First-principles data

With PBE+D3(BJ), we obtain for trigonal Sn1 Te4 Zr1 [#156] (-0.8% (0001) biaxial strain) a calculated electronic band gap of 0.00 eV.
With SevenNet-l3i5+D3(BJ) (machine-learned potential), we obtain for zavaritskite (bismuth oxide fluoride) a formation enthalpy of -1.92 eV atom⁻¹.
With PW91, we obtain for tetragonal ordered Zr0.5Hf0.5S2 [#115] a calculated minimum vertical band gap of 0.912 eV.
Calculations on rhombohedral BFO (uniaxial strain ∥ [0001]: +3%, transverse dimensions constant) with r2SCAN (remark: not the ground state) yield a ⟨d_NN⟩ of 2.003 Å, a shortest bond length from Fe to its first coordination sphere of 1.939 Å and a longest Fe bond length in the first coordination shell of 2.213 Å.
With LAK, we obtain for a 2D form of ordered SnS0.5Te0.5 (strained +1% along both in-plane axes) an energy difference ΔE with respect to the unstrained lattice of 1.806 meV per atom and an avg. in-plane σ_2D (tension > 0) of 0.569 N/m.
Calculations on rock-salt HfN [Fm-3m] (+3% biaxial strain in the (001) plane, other dimensions held) with MACE-MPA-0 (machine-learned potential) yield an energy difference ΔE with respect to the unstrained lattice of 38.77 meV per atom and a mean in-plane normal stress in the tension-positive convention of 16.22 GPa.
Calculations on PbZrO3 [P4mm] (+3.6% biaxial strain in the (100) plane, other dimensions held) with r2SCAN yield an energy difference ΔE with respect to the unstrained lattice of 29.57 meV per atom and a mean in-plane normal stress in the tension-positive convention of 7.825 GPa.
Calculations on hexagonal B1 Sc6 Si1 Sn1 [#174] with PBEsol yield an atomic volume of 19.4 Å³ per atom.
Calculations on hexagonal Mg1 Y1 [#187] with PET-OMat-S (machine-learned potential) yield a polycrystalline shear modulus in the Voigt-Reuss-Hill approximation of 15.39 GPa, a Young's modulus (Voigt–Reuss–Hill average) of 40.41 GPa, an energy per atom referenced to the CsCl-type structure of 143.0 meV per atom, a ν (Hill average) of 0.313, a polycrystalline longitudinal sound velocity of 4.139 km s⁻¹ and an aggregate shear-wave velocity V_S of 2.159 km s⁻¹. As measured, Mg1 Y1 (Pm-3m) has a shear modulus of 26.8 GPa (Voigt average from measured stiffnesses).
With SevenNet-0 (machine-learned potential), we obtain for Cd4SiS6 [Cc] (+1.8% shear strain between [010] and [100]) an energy difference ΔE with respect to the unstrained lattice of 0.352 meV per atom and a shear stress of 0.258 GPa.
Calculations on HfO2 [P42/nmc] (-3% biaxial strain in the (001) plane) with PET-OMAD-S (machine-learned potential) yield an atomic volume of 10.4 Å³ per atom. When unstrained HfO2 (P21/c) is measured, the volume is 11.53 Å³/atom (diffraction).
Calculations on trigonal Nb1 S2 Se2 W1 [#156] (-3% (0001) biaxial strain) with PBE+D3(BJ) yield a density of electronic states g(E) within roughly 0.2 eV on either side of the Fermi level of 0.473 states/eV per atom, an energy difference ΔE with respect to the unstrained lattice of 27.74 meV per atom and a mean in-plane normal stress in the tension-positive convention of -7.742 GPa.
With r2SCAN, we obtain for cubic Ag1 Lu2 Tl1 [#225] (under 3 GPa pressure) (remark: doubtful: the pseudopotential, basis or grid may have caused an error; without LO-TO splitting) a highest phonon wavenumber at q = 0 (without LO–TO splitting) of 106 1/cm.
Calculations on ScCo3P2 [P6/mmm] with r2SCAN yield a calculated electronic band gap of 0.00 eV.
With PET-OMat-S (machine-learned potential), we obtain for rhombohedral C1 O6 Si1 Sr2 [#155] (+1% (0001) biaxial strain) an energy difference ΔE with respect to the unstrained lattice of 1.086 meV per atom and a mean in-plane normal stress in the tension-positive convention of 1.054 GPa.
Calculations on Ir2GeSi [Pmn21] (-3% uniaxial strain along [100], other dimensions held) with r2SCAN yield a density of electronic states g(E) within roughly 0.2 eV on either side of the Fermi level of 0.380 states/eV per atom.
With r²SCAN+D3(BJ), we obtain for InAl3As4 [P2/m] a calculated electronic band gap of 0.00 eV.
Calculations on orthorhombic ordered CrW0.5Mo0.5N2 [#25] (-1.5% (001) biaxial strain) with SevenNet-0 (machine-learned potential) yield an atomic volume of 9.3 Å³ per atom.
Calculations on Hf3Zr2N5 [R-3m] (+3% uniaxial strain along [010]) with PET-OMat-S (machine-learned potential) yield an energy difference ΔE with respect to the unstrained lattice of 9.760 meV per atom and a uniaxial stress σ (positive in tension) of 8.836 GPa.
With PBE, we obtain for cubic ordered Sn0.125Si0.875 [#215] a lattice parameter along the a axis of 5.611 Å, a crystal density of 2.963 g/cm3 and a ⟨d_NN⟩ of 2.413 Å.
With PBE+D3(BJ), we obtain for In3GaSe4 [P3m1] a lattice parameter along the a axis of 3.962 Å, a lattice parameter c of 16.60 Å, a crystal density of 5.372 g/cm3, a ⟨d_NN⟩ of 2.616 Å, a shortest bond length from Ga to its first coordination sphere of 2.539 Å and a longest Ga bond length in the first coordination shell of 2.627 Å.
With PBEsol, we obtain for orthorhombic Fe1 K1 O6 Zr2 [#38] (remark: not the ground state) a formation enthalpy of -2.42 eV atom⁻¹.
With r2SCAN, we obtain for rhombohedral Cd1 Cs4 F12 Ni3 [#166] (+3.6% (0001) biaxial strain) a highest spin moment of any atom of 1.751 μ_B, an energy difference ΔE with respect to the unstrained lattice of 10.53 meV per atom and a mean in-plane normal stress in the tension-positive convention of 2.982 GPa.
With PBE+D3(BJ), we obtain for tetragonal Cd1 O2 Sn1 [#99] an atomic volume of 16.8 Å³ per atom.
With PBEsol, we obtain for rhombohedral Cr2 La1 O6 Y1 [#146] (under uniaxial strain of +1% in the [0001] direction) a net magnetization of 0.00 μ_B/atom.
With PBE, we obtain for tetragonal B2 S2 Te1 [#109] (under uniaxial strain of -3.6% in the [110] direction) a strain averaged over the two transverse directions of 0.783 %.
Calculations on Zn2VAsO7 [C2/m] (C2/m order with 100% unlike pairs) with PBEsol yield a crystal density of 4.651 g/cm3, a ⟨d_NN⟩ of 1.779 Å, a lattice parameter along the a axis of 10.67 Å, a b of 8.710 Å, a lattice parameter c of 6.221 Å and a β (conventional cell) of 114.4 degrees.
With PBE, we obtain for YScFe4 [F-43m] a density of electronic states g(E) within roughly 0.2 eV on either side of the Fermi level of 0.863 states/eV per atom, a spin polarisation near the Fermi level of 9.29 % and a highest spin moment of any atom of 1.819 μ_B.
Calculations on tetragonal Fe2 Mn1 Ni3 [#123] (+1% (001) biaxial strain) with PBE yield a density of electronic states g(E) within roughly 0.2 eV on either side of the Fermi level of 0.903 states/eV per atom, a spin polarisation near the Fermi level of -21.95 % and a highest spin moment of any atom of 3.031 μ_B.
With PBEsol, we obtain for tetragonal InNbO4 (indium niobate) [#115] a calculated electronic band gap of 2.01 eV.
With PBEsol, we obtain for monoclinic Ge1 Hf2 O8 Ti1 [#10] a calculated minimum vertical band gap of 2.195 eV.
With LDA, we obtain for trigonal Mo1 Re1 S1 Se3 [#156] (under 2 GPa pressure) a density of electronic states g(E) within roughly 0.2 eV on either side of the Fermi level of 0.518 states/eV per atom.